Computed values

InGa2P3 (space group I-4m2, No. 119); DFT (PBEsol); stiffness matrix element C13: 57.76 GPa; stiffness matrix element C33: 120.3 GPa; stiffness matrix element C44: 55.60 GPa; Poisson's ratio (Voigt–Reuss–Hill average): 0.263; empirically estimated Vickers hardness: 6.633 GPa; longitudinal acoustic velocity (polycrystalline average): 5.557 km/s
WMoGe (space group R3m, No. 160); DFT (r2SCAN); stiffness matrix element C13: 150.1 GPa; stiffness matrix element C33: 386.0 GPa; stiffness matrix element C44: 40.70 GPa; direction-averaged Drude plasma frequency: 3.905 eV; bare in-plane plasma frequency ωp,ab: 4.146 eV; Drude plasma frequency for light polarized along c: 3.371 eV
BPS4 (space group I-4, No. 82); DFT (PBEsol); stiffness matrix element C13: 35.90 GPa; stiffness matrix element C33: 67.56 GPa; stiffness matrix element C44: 45.53 GPa; Poisson's ratio (Voigt–Reuss–Hill average): 0.208; longitudinal acoustic velocity (polycrystalline average): 5.490 km/s; shear sound speed (polycrystalline): 3.332 km/s
Sr2N (space group R-3m); DFT (PBE); stiffness matrix element C13: 4.27 GPa; stiffness matrix element C33: 42.42 GPa; stiffness matrix element C44: 2.32 GPa; Poisson's ratio (Voigt–Reuss–Hill average): 0.320
WVC2 (space group P-4m2); DFT (PBEsol); stiffness matrix element C13: 195.9 GPa; stiffness matrix element C33: 328.4 GPa; stiffness matrix element C44: 51.11 GPa; direction-averaged Drude plasma frequency: 4.876 eV; bare in-plane plasma frequency ωp,ab: 4.897 eV; Drude plasma frequency for light polarized along c: 4.832 eV
NiAs-type NiSe; DFT (PBEsol); stiffness matrix element C13: 100.5 GPa; stiffness matrix element C33: 202.0 GPa; stiffness matrix element C44: 23.99 GPa; Poisson's ratio (Voigt–Reuss–Hill average): 0.396; longitudinal acoustic velocity (polycrystalline average): 4.809 km/s; shear sound speed (polycrystalline): 1.998 km/s
SrAlGeH (space group P3m1, No. 156); DFT (PBEsol); stiffness matrix element C13: 23.36 GPa; stiffness matrix element C33: 60.50 GPa; stiffness matrix element C44: 43.26 GPa; Poisson's ratio (Voigt–Reuss–Hill average): 0.184; longitudinal acoustic velocity (polycrystalline average): 5.113 km/s; shear sound speed (polycrystalline): 3.183 km/s
AgCu2Al (space group P-3m1, No. 164); DFT (r2SCAN); stiffness matrix element C13: 84.11 GPa; stiffness matrix element C33: 230.0 GPa; stiffness matrix element C44: 43.26 GPa; direction-averaged Drude plasma frequency: 7.135 eV; bare in-plane plasma frequency ωp,ab: 7.213 eV; Drude plasma frequency for light polarized along c: 6.976 eV
TaRhRu2 (space group P4/mmm, No. 123); DFT (r2SCAN); stiffness matrix element C13: 234.0 GPa; stiffness matrix element C33: 411.8 GPa; stiffness matrix element C44: 206.9 GPa; direction-averaged Drude plasma frequency: 7.023 eV; bare in-plane plasma frequency ωp,ab: 7.065 eV; Drude plasma frequency for light polarized along c: 6.939 eV
PdMg (space group P4/mmm, No. 123); DFT (PBEsol); stiffness matrix element C13: 98.15 GPa; stiffness matrix element C33: 121.5 GPa; stiffness matrix element C44: 70.32 GPa; Poisson's ratio (Voigt–Reuss–Hill average): 0.328; longitudinal acoustic velocity (polycrystalline average): 4.827 km/s; shear sound speed (polycrystalline): 2.444 km/s
CuRu3 (space group P-6m2); DFT (PBEsol); stiffness matrix element C13: 158.8 GPa; stiffness matrix element C33: 467.3 GPa; stiffness matrix element C44: 97.80 GPa; direction-averaged Drude plasma frequency: 6.674 eV; bare in-plane plasma frequency ωp,ab: 7.279 eV; Drude plasma frequency for light polarized along c: 5.259 eV
α-Li3Sb; DFT (PBEsol); stiffness matrix element C13: 1.75 GPa; stiffness matrix element C33: 76.53 GPa; stiffness matrix element C44: 16.35 GPa; Poisson's ratio (Voigt–Reuss–Hill average): 0.172; longitudinal acoustic velocity (polycrystalline average): 4.539 km/s; shear sound speed (polycrystalline): 2.856 km/s
Rh3Ag (space group P4/mmm, No. 123); DFT (r2SCAN); stiffness matrix element C13: 156.1 GPa; stiffness matrix element C33: 267.9 GPa; stiffness matrix element C44: 105.2 GPa; direction-averaged Drude plasma frequency: 6.378 eV; bare in-plane plasma frequency ωp,ab: 6.698 eV; Drude plasma frequency for light polarized along c: 5.684 eV
IrCu (space group P4/mmm, No. 123); DFT (PBE); stiffness matrix element C13: 196.1 GPa; stiffness matrix element C33: 236.2 GPa; stiffness matrix element C44: 100.3 GPa; direction-averaged Drude plasma frequency: 7.284 eV; bare in-plane plasma frequency ωp,ab: 7.886 eV; Drude plasma frequency for light polarized along c: 5.896 eV
L10 PtZn (space group P4/mmm, No. 123); DFT (PBEsol); stiffness matrix element C13: 174.7 GPa; stiffness matrix element C33: 241.3 GPa; stiffness matrix element C44: 91.02 GPa; Poisson's ratio (Voigt–Reuss–Hill average): 0.338; longitudinal acoustic velocity (polycrystalline average): 4.428 km/s; shear sound speed (polycrystalline): 2.190 km/s
Ga2AlPSb2 (space group I-4m2); DFT (PBEsol); stiffness matrix element C13: 43.96 GPa; stiffness matrix element C33: 95.15 GPa; stiffness matrix element C44: 41.60 GPa; Poisson's ratio (Voigt–Reuss–Hill average): 0.261; empirically estimated Vickers hardness: 5.160 GPa; longitudinal acoustic velocity (polycrystalline average): 4.728 km/s
TiPt2Al (space group P4mm, No. 99); DFT (PBEsol); stiffness matrix element C13: 131.1 GPa; stiffness matrix element C33: 313.6 GPa; stiffness matrix element C44: 71.05 GPa; direction-averaged Drude plasma frequency: 3.295 eV; bare in-plane plasma frequency ωp,ab: 2.854 eV; Drude plasma frequency for light polarized along c: 4.034 eV
TaNbSi (space group P3m1, No. 156); DFT (r2SCAN); stiffness matrix element C13: 140.6 GPa; stiffness matrix element C33: 279.6 GPa; stiffness matrix element C44: 76.85 GPa; direction-averaged Drude plasma frequency: 4.706 eV; bare in-plane plasma frequency ωp,ab: 4.985 eV; Drude plasma frequency for light polarized along c: 4.092 eV
Al2PAs (space group P-4m2), +1% biaxial strain in the (001) plane; DFT (PBEsol); stiffness matrix element C13: 57.91 GPa; stiffness matrix element C33: 109.5 GPa; stiffness matrix element C44: 55.45 GPa; total energy per atom referenced to zero strain: 1.531 meV per atom; avg. in-plane stress (+ = tension): 1.135 GPa; Poisson's ratio (Voigt–Reuss–Hill average): 0.264
Pt2CuAg (space group P4/mmm, No. 123); DFT (PBEsol); stiffness matrix element C13: 176.7 GPa; stiffness matrix element C33: 232.6 GPa; stiffness matrix element C44: 69.34 GPa; Poisson's ratio (Voigt–Reuss–Hill average): 0.381; longitudinal acoustic velocity (polycrystalline average): 4.155 km/s; shear sound speed (polycrystalline): 1.823 km/s
AlN; DFT (PBEsol); stiffness matrix element C13: 106.9 GPa; stiffness matrix element C33: 357.5 GPa; stiffness matrix element C44: 112.0 GPa; Poisson's ratio (Voigt–Reuss–Hill average): 0.252; empirically estimated Vickers hardness: 18.16 GPa; longitudinal acoustic velocity (polycrystalline average): 10.55 km/s; vs experimental value: C13 = 99 GPa (wurtzite, 298 K), C33 = 389 GPa, C44 = 118 GPa (hexagonal, single crystal, 298 K), Poisson's ratio = 0.239 (wurtzite), Vickers hardness = 12 GPa (wurtzite, ceramic, 298 K), longitudinal speed of sound = 10.4 km/s
Lu (space group P63/mmc), at 1.5 GPa; DFT (PBEsol); stiffness matrix element C13: 27.63 GPa; stiffness matrix element C33: 111.0 GPa; stiffness matrix element C44: 36.48 GPa; Poisson's ratio (Voigt–Reuss–Hill average): 0.224; longitudinal acoustic velocity (polycrystalline average): 3.131 km/s; shear sound speed (polycrystalline): 1.867 km/s; vs experimental value: Lu (P63/mmc) at ambient pressure: C33 = 80.9 GPa (single crystal), C44 = 26.8 GPa (single crystal), longitudinal speed of sound = 2.765 km/s (293 K), transverse speed of sound = 1.574 km/s (293 K); Lu (hcp, P63/mmc) at ambient pressure: C13 = 28 GPa (single crystal, 300 K), Poisson's ratio = 0.261 (300 K)
ZrTaC2 (space group R-3m, No. 166); DFT (PBEsol); stiffness matrix element C13: 173.0 GPa; stiffness matrix element C33: 523.9 GPa; stiffness matrix element C44: 232.8 GPa; Poisson's ratio (Voigt–Reuss–Hill average): 0.213; longitudinal acoustic velocity (polycrystalline average): 7.338 km/s; shear sound speed (polycrystalline): 4.433 km/s
ScGaAl2N4 (space group R3m, No. 160); DFT (PBEsol); stiffness matrix element C13: 87.82 GPa; stiffness matrix element C33: 544.1 GPa; stiffness matrix element C44: 133.2 GPa; Poisson's ratio (Voigt–Reuss–Hill average): 0.229; longitudinal acoustic velocity (polycrystalline average): 9.473 km/s; shear sound speed (polycrystalline): 5.618 km/s
ordered Ga0.5Al0.5N (space group R3m, No. 160); DFT (PBEsol); stiffness matrix element C13: 84.62 GPa; stiffness matrix element C33: 414.4 GPa; stiffness matrix element C44: 95.56 GPa; Poisson's ratio (Voigt–Reuss–Hill average): 0.259; empirically estimated Vickers hardness: 16.91 GPa; longitudinal acoustic velocity (polycrystalline average): 8.526 km/s
TiWN (space group P3m1); DFT (PBEsol); stiffness matrix element C13: 191.7 GPa; stiffness matrix element C33: 467.8 GPa; stiffness matrix element C44: 126.5 GPa; direction-averaged Drude plasma frequency: 5.437 eV; bare in-plane plasma frequency ωp,ab: 5.294 eV; Drude plasma frequency for light polarized along c: 5.711 eV
GaAlP2 (space group P-4m2); DFT (PBEsol); stiffness matrix element C13: 63.09 GPa; stiffness matrix element C33: 131.1 GPa; stiffness matrix element C44: 62.86 GPa; Poisson's ratio (Voigt–Reuss–Hill average): 0.259; empirically estimated Vickers hardness: 7.426 GPa; longitudinal acoustic velocity (polycrystalline average): 6.829 km/s
TaAl2 (space group P6/mmm); DFT (PBEsol); stiffness matrix element C13: 84.29 GPa; stiffness matrix element C33: 331.6 GPa; stiffness matrix element C44: 88.86 GPa; Poisson's ratio (Voigt–Reuss–Hill average): 0.338; longitudinal acoustic velocity (polycrystalline average): 5.162 km/s; shear sound speed (polycrystalline): 2.554 km/s
TiAgAl2 (space group P-6m2, No. 187); DFT (r2SCAN); stiffness matrix element C13: 67.79 GPa; stiffness matrix element C33: 231.6 GPa; stiffness matrix element C44: 71.29 GPa; direction-averaged Drude plasma frequency: 3.846 eV; bare in-plane plasma frequency ωp,ab: 4.451 eV; (ρλ)_avg over directions: 17.22 10⁻¹⁶ Ω m²
HfNbSi2 (space group R-3m, No. 166); DFT (PBEsol); stiffness matrix element C13: 123.9 GPa; stiffness matrix element C33: 182.3 GPa; stiffness matrix element C44: 111.9 GPa; direction-averaged Drude plasma frequency: 4.093 eV; bare in-plane plasma frequency ωp,ab: 4.403 eV; Drude plasma frequency for light polarized along c: 3.389 eV
hcp Tl; DFT (PBEsol); stiffness matrix element C13: 29.74 GPa; stiffness matrix element C33: 60.65 GPa; stiffness matrix element C44: 9.62 GPa; Poisson's ratio (Voigt–Reuss–Hill average): 0.422; longitudinal acoustic velocity (polycrystalline average): 1.918 km/s; shear sound speed (polycrystalline): 0.705 km/s; vs experimental value: C13 = 29 GPa (hexagonal, single crystal, 298 K, adiabatic), C33 = 52.8 GPa (single crystal, 300 K), C44 = 7.26 GPa (hexagonal, single crystal, 300 K, adiabatic), Poisson's ratio = 0.45 (polycrystal, 295 K), longitudinal speed of sound = 1630 m/s (293 K), transverse speed of sound = 480 m/s
ordered AlAs0.5Sb0.5 (space group P-4m2, No. 115); DFT (PBEsol); stiffness matrix element C13: 46.24 GPa; stiffness matrix element C33: 92.46 GPa; stiffness matrix element C44: 42.68 GPa; Poisson's ratio (Voigt–Reuss–Hill average): 0.270; empirically estimated Vickers hardness: 5.068 GPa; longitudinal acoustic velocity (polycrystalline average): 5.147 km/s